DFT results

NbP in P6̄m2 / PET-OMat-S (machine-learned potential) / Hill-averaged shear modulus GH: 116.0 GPa / Young's modulus E in the Hill approximation: 287.4 GPa / c11: 266.1 GPa / c12: 117.0 GPa / c13: 123.5 GPa / c33: 434.1 GPa
fcc Fe in Fm-3m / PET-OMat-S (machine-learned potential) / Hill-averaged shear modulus GH: 100.1 GPa / Young's modulus E in the Hill approximation: 230.1 GPa / c11: 169.6 GPa / c12: 79.46 GPa / c44: 169.3 GPa / VRH Poisson's ratio: 0.150 [experiment: Young's modulus 120 GPa (austenite (fcc), 1185 K, dynamic technique), C11 154 GPa (γ (fcc), single crystal, 1428 K, adiabatic, approximate), C12 122 GPa (fcc, 1428 K), C44 77 GPa (fcc, 1428 K); Fe (Im-3m): shear modulus 83 GPa (298 K); Fe (α, Im-3m): Poisson's ratio 0.29 (298 K)]
Li₃Ga₃NbO₈ in R3̄m / MACE-MPA-0 (machine-learned potential) / Hill-averaged shear modulus GH: 45.44 GPa / Young's modulus E in the Hill approximation: 118.3 GPa / c11: 241.6 GPa / c12: 90.13 GPa / c13: 32.52 GPa / c33: 147.2 GPa
ordered Cd₀.₅Hg₀.₅Se in Pmn2₁ / DFT-PBE / Hill-averaged shear modulus GH: 14.05 GPa / Young's modulus E in the Hill approximation: 38.10 GPa / VRH Poisson's ratio: 0.356 / vL (polycrystal): 3.124 km s⁻¹ / isotropic aggregate VS: 1.478 km s⁻¹ / Debye characteristic temperature from elastic data: 158.7 K
Hf₃S₅Se in P3m1 / PET-OMAD-S+D3(BJ) (machine-learned potential) / Hill-averaged shear modulus GH: 33.44 GPa / Young's modulus E in the Hill approximation: 81.31 GPa / c11: 136.7 GPa / c12: 26.66 GPa / c13: 17.70 GPa / c33: 62.99 GPa
Ga₂Al₂Sb₃As in C2 / PET-OMat-S (machine-learned potential) / Hill-averaged shear modulus GH: 30.71 GPa / Young's modulus E in the Hill approximation: 76.38 GPa / maximum zone-centre vibrational frequency of the computational cell: 325.4 cm^-1 / configurational energy (Fmm2 ordering taken as zero): -0.253 meV/atom
KMgBiH₆ in P3m1 / DFT-r2SCAN / Hill-averaged shear modulus GH: 6.69 GPa / Young's modulus E in the Hill approximation: 16.45 GPa / c11: 19.48 GPa / c12: 5.19 GPa / c13: 4.70 GPa
TiMo₃N₄ in P2/m / MACE-MPA-0 (machine-learned potential) / Hill-averaged shear modulus GH: 169.5 GPa / Young's modulus E in the Hill approximation: 441.5 GPa
cubic GaP / DFT-PBE / Hill-averaged shear modulus GH: 51.16 GPa / Young's modulus E in the Hill approximation: 125.3 GPa / c11: 124.2 GPa / c12: 51.59 GPa / c44: 64.41 GPa [experiment: shear modulus 56.5 GPa, Young's modulus 142.9 GPa (zincblende, isotropic polycrystal average), C11 141.2 GPa (zincblende, single crystal, 300 K, n-type, 1-8e16 cm-3), C12 62.03 GPa (zinc blende, 300 K), C44 70.47 GPa (zincblende, single crystal, 300 K, n-type, 1-8e16 cm-3)]
Bi₂Te₃ in R3̄m / PBE+D3(BJ) / Hill-averaged shear modulus GH: 23.50 GPa / Young's modulus E in the Hill approximation: 58.54 GPa / c11: 75.14 GPa / c12: 18.23 GPa / c13: 27.66 GPa [experiment: shear modulus 18 GPa (polycrystal, 300 K, resonant ultrasound), Young's modulus 32 GPa, C11 68.5 GPa (280 K, ultrasound), C12 21.77 GPa (single crystal, 300 K), C13 27 GPa (280 K, ultrasound)]
ordered In₀.₅Al₁.₅O₃ in R3 / MACE-MPA-0 (machine-learned potential) / Hill-averaged shear modulus GH: 109.0 GPa / Young's modulus E in the Hill approximation: 277.2 GPa / c11: 382.7 GPa / c12: 153.4 GPa / c13: 105.3 GPa / c33: 338.7 GPa
ScInN2 in Cmmm / PET-OMat-S (machine-learned potential) / Hill-averaged shear modulus GH: 102.4 GPa / Young's modulus E in the Hill approximation: 258.1 GPa / VRH Poisson's ratio: 0.260 / vL (polycrystal): 7.053 km s⁻¹ / isotropic aggregate VS: 4.019 km s⁻¹ / Debye characteristic temperature from elastic data: 576.2 K
NaLaRu₂O₆ in P4/mmm / SevenNet-l3i5 (machine-learned potential) / Hill-averaged shear modulus GH: 45.36 GPa / Young's modulus E in the Hill approximation: 124.9 GPa / c11: 270.4 GPa / c12: 93.72 GPa / c13: 135.7 GPa / c33: 248.0 GPa
Ru4GeP in P4mm / PET-OMat-S (machine-learned potential) / Hill-averaged shear modulus GH: 86.21 GPa / Young's modulus E in the Hill approximation: 229.3 GPa / c11: 320.9 GPa / c12: 143.5 GPa / c13: 161.3 GPa / c33: 491.4 GPa
FePtNi₂ in P2/m / MACE-MPA-0 (machine-learned potential) / Hill-averaged shear modulus GH: 94.25 GPa / Young's modulus E in the Hill approximation: 246.7 GPa
RbFeTe₂ in C2/c / PET-OMat-S (machine-learned potential) / Hill-averaged shear modulus GH: 5.31 GPa / Young's modulus E in the Hill approximation: 13.93 GPa / VRH Poisson's ratio: 0.313 / vL (polycrystal): 2.055 km s⁻¹ / isotropic aggregate VS: 1.073 km s⁻¹ / Debye characteristic temperature from elastic data: 108.5 K
Ni₄Pd in Immm / EAM (force field) / Hill-averaged shear modulus GH: 61.21 GPa / Young's modulus E in the Hill approximation: 162.2 GPa
InGa5N4As2 in Cm / MACE-MPA-0 (machine-learned potential) / Hill-averaged shear modulus GH: 33.70 GPa / Young's modulus E in the Hill approximation: 88.31 GPa
Y₂Sc₂AlInAs₆ in P2/m / MACE-MPA-0 (machine-learned potential) / Hill-averaged shear modulus GH: 32.87 GPa / Young's modulus E in the Hill approximation: 86.24 GPa / VRH Poisson's ratio: 0.312 / vL (polycrystal): 4.761 km s⁻¹ / isotropic aggregate VS: 2.489 km s⁻¹ / Debye characteristic temperature from elastic data: 294.0 K
LuBiIn₂O₆ in P3̄m1 / MACE-MPA-0 (machine-learned potential) / Hill-averaged shear modulus GH: 51.62 GPa / Young's modulus E in the Hill approximation: 138.1 GPa / c11: 210.8 GPa / c12: 124.5 GPa / c13: 104.0 GPa / c33: 195.0 GPa
Ru₂FeV in Fm3̄m / PET-OMat-S (machine-learned potential) / Hill-averaged shear modulus GH: 96.52 GPa / Young's modulus E in the Hill approximation: 250.6 GPa / c11: 310.2 GPa / c12: 155.5 GPa / c44: 111.9 GPa / VRH Poisson's ratio: 0.298
zinc-blende BP in F-43m / DFT (LDA) / Hill-averaged shear modulus GH: 161.7 GPa / Young's modulus E in the Hill approximation: 367.9 GPa / c11: 341.3 GPa / c12: 82.94 GPa / c44: 188.0 GPa [experiment: shear modulus 136 GPa, Young's modulus 324 GPa, C11 315 GPa (293 K), C12 100 GPa (293 K), C44 160 GPa (293 K)]
Lu₂Y in R3̄m / PET-MAD-S 1.6 (machine-learned potential) / Hill-averaged shear modulus GH: 16.23 GPa / Young's modulus E in the Hill approximation: 43.03 GPa / c11: 65.73 GPa / c12: 36.64 GPa / c13: 23.39 GPa / c33: 71.82 GPa
zinc-blende GaSb in F4̄3m, fixed GaBi cell / DFT (LDA) / Hill-averaged shear modulus GH: 29.84 GPa / Young's modulus E in the Hill approximation: 69.25 GPa / c11: 64.28 GPa / c12: 18.84 GPa / c44: 35.81 GPa / VRH Poisson's ratio: 0.160 [experiment: unstrained GaSb (F-43m): shear modulus 34.2 GPa (isotropic average of measured elastic constants), C12 40.33 GPa (298 K, ultrasonic wave velocities), C44 44.8 GPa (302 K, ultrasonic pulse-echo); unstrained GaSb (cubic, F-43m): Young's modulus 76 GPa (298 K); unstrained GaSb (sphalerite, F-43m): Poisson's ratio 0.3; unstrained GaSb (zinc blende, F-43m): C11 90.89 GPa]